According to PBE, CoNi4Cu5 (P-6m2) (-0.75% biaxial strain in the (0001) plane) (remark: doubtful) has a volume of 11 Å³/atom.
At the HSE06 level, CuAu-I ordered In0.5Ga0.5As (P-4m2) ((001) plane strained biaxially by +0.75%) shows a computed smallest direct gap of 0.361 eV. Experiment gives In0.5Ga0.5As (alloy, F-43m) a band gap of 0.72 eV (polycrystal, 300 K, direct, n = 5e16 to 2.5e18 cm-3, photoconductivity).
At the PBE level, Mg16Sc6Co7 (Fm-3m) shows a computed gap between filled and empty bands at the mesh's k-points, which can be wider than the band gap (0 if under 0.1 eV) of 0.00 eV.
At the PET-OMAD-S (machine-learned potential) level, monoclinic In5AlN4As2 (Cm) shows a volume of 18 Å³/atom.
According to PBE, tetragonal Ho3Ag3Mn2S8 (P-4) has a volume of 25 Å³/atom.
According to PBE+D3(BJ), AlCl3 (C2/m) (-1% uniaxial strain along [010]) (remark: without LO-TO splitting) has a top optical phonon of 444 cm-1.
At the r2SCAN+rVV10 level, 2H delafossite CuInO2 ((0001) plane strained biaxially by -3.6%) shows a computed smallest direct gap of 1.247 eV.
According to PBEsol, hexagonal Ca2SbBr (P-6m2) has a computed band gap of 1.2 eV.
At the WC level, Na2MnCl4 (Pbam) shows a computed band gap of 2.0 eV.
According to WC, BaSr3F8 (R-3m) (-1% biaxial strain in the (0001) plane) has a mean electron mass of 0.49 m_e.
According to PET-MAD-S 1.6 (machine-learned potential), K6ZnTe4 (P63mc) has a lowest optical phonon at the zone centre (negative if imaginary) of 42.34 cm⁻¹.
At the PBE level, monoclinic PbSi2 (C2/m) ((001) plane strained biaxially by -1.6%) shows a volume of 26 Å³/atom.
At the LDA (VWN) level, hexagonal Co3NiCu3Ag (P-6m2) shows a density of states within about 0.2 eV of the Fermi level of 0.872 states/eV per atom, a spin polarisation near the Fermi level of -62.02 % and a largest spin moment on one atom of 1.576 μB.
According to HSE06@PBE, a sheet of PbBrI has a computed smallest direct gap of 3.802 eV.
At the PBE level, AlN ((0001) plane strained biaxially by +0.75%) shows a volume of 11 Å³/atom. Experiment gives unstrained AlN (P63mc) a volume of 10.43 Å³/atom (diffraction).
At the GFN1-xTB (tight binding) level, orthorhombic GeSi2 (Imm2) ((001) plane strained biaxially by +1.6%) shows a volume of 23 Å³/atom.